Computed values

Crystal	Space group	Case	Theory	Remark	Result	experimental value
Zn3CdSe4	P-43m	-	PET-OMAD-S (machine-learned potential)	-	volume 24 Å³ per atom	-
LiNbO3-type lithium metatantalate	-	neutral hydrogen in an interstitial position, supercell size: 40 atoms	rev-vdW-DF2	-	calculated widest gap near the Fermi level 3.497 eV; calculated gap between filled and empty levels 0.000 eV	undoped LiTaO3 (R3c): band gap 4.71 eV (UV absorption edge)
SiGe	P3m1	neutral silicon vacancy defect, 36-site supercell, μ_Si at the Si-rich limit	PET-OMat-S (machine-learned potential)	-	defect formation energy 2.6 eV	-
Li4TaBiV2O12	R3	-	MACE-MPA-0 (machine-learned potential)	-	elastic constant C44 41.90 GPa; highest zone-centre vibration of the computed cell 829.1 cm⁻¹; Poisson's ratio (Hill average) 0.281; longitudinal speed of sound in a polycrystal 5.356 km/s; transverse speed of sound in a polycrystal 2.955 km/s; elastic Debye temperature 446.4 K	-
LiGaSe2 (lithium selenogallate)	R3m	-	PET-OMAD-S+D3(BJ) (machine-learned potential)	-	bulk modulus 40 GPa	-
AuGaTe2	P3m1	neutral Te vacancy (next to 1 Au and 3 Ga), 36-atom cell, from the pure elements	GGA-PBE	doubtful: it includes the strain energy of another functional's geometry	defect formation energy 0.4 eV	-
Li2NbAsO6	R3	substitutional molybdenum on the niobium site, 1-in-4 replacement	GGA-PBEsol	-	substitution energy 2.8 eV	-
Al7As4Sb3	R3m	neutral As interstitial, 42-atom cell	PBE+D3(BJ)	-	calculated widest gap near the Fermi level 0.506 eV; calculated gap between filled and empty levels 0.000 eV	Al7As4Sb3 (alloy, F-43m): band gap 1.64 eV (film, photocurrent spectrum)
Fe4Pt4Ni3Pd	P1	-	GGA-PBE	-	density 13.24 g/cm³; mean distance to the nearest neighbour 2.577 Å; lattice constant a 5.299 Å; lattice constant b 5.301 Å; lattice constant c 6.962 Å; mean distance from Ni to its 12 nearest neighbours 2.665 Å	-
4Hc-TaSe2	P63mc	sheet, 1 layer	PBE+D3(BJ)	-	cleavage energy 0.6 J/m²	-
HfTiO4	C2/m	-	GGA-PBE	-	lattice constant a 12.72 Å; lattice constant b 3.887 Å; lattice constant c 6.804 Å; density 5.990 g/cm³; mean distance to the nearest neighbour 1.914 Å; β of the conventional cell 106.9 °	HfTiO4 (Pbcn): density 7.21 g/cm³
Co3PdSi4	R3	-	GGA-PBEsol	-	lattice constant a 6.324 Å; lattice constant c 7.874 Å	-
In2GaAlO6	R3	substitutional tin on the gallium site, 1-in-4 replacement	PET-OMat-S (machine-learned potential)	-	substitution energy 1.3 eV	-
Ge2CO2	I-4m2	freestanding sheet, 4 layers thick	LAK	-	mean electron mass 0.30 electron masses	-
Mg2AsI	R3m	(11-20) surface, 6.7 Å film	GGA-PBE	-	surface energy 0.3 J/m²	-
hexagonal LaCl3	P63/m	neutral Cl vacancy, 24-atom cell, La-rich	r2SCAN meta-GGA	-	defect formation energy 0.5 eV	-
B4AlAs5	Imm2	-	GGA-PBE	-	volume 16 Å³ per atom	-
Heusler VFe2Al	-	(110) face, film 8.0 angstroms in thickness	RPBE	doubtful: it includes the strain energy of another functional's geometry	surface energy 2.8 J/m²	-
InGa2Al2Sb5	Cm	-	r2SCAN meta-GGA	doubtful: it includes the strain energy of another functional's geometry	energy of formation -0.2 eV per atom	-
MgCd2S2Se	P3m1	(11-20) face, film 4.2 angstroms in thickness	GGA-PBE	-	calculated band gap 2.4 eV	-
Zn5SeTe4	R3m	(11-20) face, film 6.4 angstroms in thickness	r2SCAN meta-GGA	-	electron affinity 3.6 eV	-
CoAl2	-	film, in (001) orientation,, approximately 8 Å thick, with Ga on the outermost Al sites	GGA-PBE	-	density of states within about 0.2 eV of the Fermi level 0.417 states/eV per atom; spin polarisation near the Fermi level 27.06 %; largest spin moment on one atom 1.014 μB	-
Ag (metallic silver)	-	film, in (0001) orientation,, approximately 14 Å thick, with Fe on the outermost Ag sites	PW91	-	work function 4.4 eV	-
cubic lanthanum(III) hydride	-	(110) face, film 7.8 angstroms in thickness	PET-OMat-S (machine-learned potential)	-	surface energy 0.7 J/m²	-